At the PBEsol level, Ga₂Al₃N₅ [R3m, #160] shows an atomic volume of 10.8 A^3/atom.
According to MACE-MPA-0 (machine-learned potential), W₃VSi₂C₆ [P3m1, #156] has an atomic volume of 11.7 A^3/atom.
According to MS0, Pt₂AgZn [Pmmm, #47] has an atomic volume of 14.8 A^3/atom.
At the PBEsol level, Sr2LuAsO6 [C2/m] shows an atomic volume of 12.5 A^3/atom.
According to LAK, Ti2ZnSn [I4/mmm] has an atomic volume of 17.8 A^3/atom.
At the PBEsol level, Cs₂Rb₂I₃Br [Cm, #8] shows an atomic volume of 49.5 A^3/atom.
According to PBEsol, LaRhAsO [P4/nmm] has an atomic volume of 17.6 A^3/atom.
At the r²SCAN+rVV10 level, Sn₂Ge₂SSe₃ [Pm, #6] ((001) plane strained biaxially by +1%) shows an atomic volume of 25.2 A^3/atom.
According to SOGGA, monoclinic AlNbO₄ [C2/m, #12] ((001) plane strained biaxially by -1%) has an atomic volume of 11.5 A^3/atom.
According to PBEsol, Fe₂Al [I4/mmm, #139] has an atomic volume of 11.6 A^3/atom.
According to PET-OMat-S (machine-learned potential), SrCaRh₂Ge₂ [P4mm, #99] has an atomic volume of 22.2 A^3/atom.
When InP (F-43m) is measured, the volume is 25.41 Å³/atom (diffraction). According to TM, rocksalt InP has an atomic volume of 20.3 A^3/atom.
At the r2SCAN level, Ti₃NbSi₂ [Cmmm, #65] shows an atomic volume of 15.5 A^3/atom.
At the PET-OMat-S (machine-learned potential) level, In4Al2NSbAs4 [Pm] shows an atomic volume of 25.9 A^3/atom.
At the vdW-DF-cx level, CaMg₃Se₄ [Cm, #8] ([010] axis strained uniaxially by -2.4%) shows an atomic volume of 28.6 A^3/atom.
At the vdW-DF2 level, Sr₂CuZn [Amm2, #38] shows an atomic volume of 31.7 A^3/atom.
At the r²SCAN+D3(BJ) level, Zr₃TiP₂Se₄ [Pm, #6] shows an atomic volume of 21.5 A^3/atom.
At the r2SCAN level, chalcopyrite CdGeAs2 [I-42d] (+3% uniaxial strain along [110]) shows an atomic volume of 25.5 A^3/atom.
According to PBEsol, La5YO9 [P31m] has an atomic volume of 15.5 A^3/atom.
At the HSE06 level, RhPd₂Sn [P4/mmm, #123] shows an atomic volume of 15.6 A^3/atom.
At the HSE06 level, Pb₃SeO₄I₂ [Amm2, #38] shows an atomic volume of 22.2 A^3/atom.
At the vdW-DF-cx level, PdCuIn2 [P4/mmm] shows an atomic volume of 17.3 A^3/atom.
According to vdW-DF3-opt1, Ge₂TeS₂Se [Cm, #8] has an atomic volume of 28.5 A^3/atom.
At the PET-MAD-S 1.6 (machine-learned potential) level, LiMg₃La₂Pd₄ [C222, #21] shows an atomic volume of 20.9 A^3/atom.